{"compound": "SnH7N3O3", "space_group": "No. 14", "method": "LDA", "direction-averaged hole mass mh (harmonic mean) [m_0]": 2.786}
{"compound": "Fr3K2AgSbP", "space_group": "No. 160", "method": "r²SCAN", "direction-averaged hole mass mh (harmonic mean) [m_0]": 1.259}
{"compound": "thiourea (CH4N2S)", "space_group": "Pnma", "system": "at 2 GPa", "method": "rVV10", "remark": "doubtful", "direction-averaged hole mass mh (harmonic mean) [m_0]": 1.068}
{"compound": "C4H5N3Se", "space_group": "P-1", "system": "on the lattice of C4H5N3S", "method": "rVV10", "remark": "doubtful", "direction-averaged hole mass mh (harmonic mean) [m_0]": 2.692}
{"compound": "Al7N2P2As3", "space_group": "Cm", "system": "on the lattice of Ga7N2P2As3", "method": "PBEsol", "direction-averaged hole mass mh (harmonic mean) [m_0]": 0.403}
{"compound": "3R-molybdenum disulfide", "space_group": "No. 160", "method": "r2SCAN+D3(BJ)", "direction-averaged hole mass mh (harmonic mean) [m_0]": 0.708, "experiment": "MoS2 (2H, P63/mmc): hole mass 0.8 m_e (in the basal plane, 20 K, ARPES)"}
{"compound": "ScGeNO2", "space_group": "No. 74", "method": "TM", "direction-averaged hole mass mh (harmonic mean) [m_0]": 0.697}
{"compound": "MgZnC2N4", "space_group": "R-3m", "method": "r²SCAN", "direction-averaged hole mass mh (harmonic mean) [m_0]": 1.277}
{"compound": "KCuC2", "space_group": "No. 123", "method": "r²SCAN", "direction-averaged hole mass mh (harmonic mean) [m_0]": 1.026, "median optical transition energy [eV]": 4.332}
{"compound": "Li2CuTaSe2S2", "space_group": "No. 42", "method": "r2SCAN+SOC", "direction-averaged hole mass mh (harmonic mean) [m_0]": 1.628}
{"compound": "ordered AlP0.25As0.25Sb0.5", "space_group": "No. 8", "system": "ε_[001] = +3%, uniaxial", "method": "r²SCAN", "direction-averaged hole mass mh (harmonic mean) [m_0]": 0.322, "strain energy [meV atom⁻¹]": 7.194, "uniaxial stress σ (positive in tension) [GPa]": 3.056}
{"compound": "ordered LiNbSe1.5S0.5", "space_group": "No. 156", "method": "LDA", "direction-averaged hole mass mh (harmonic mean) [m_0]": 0.654}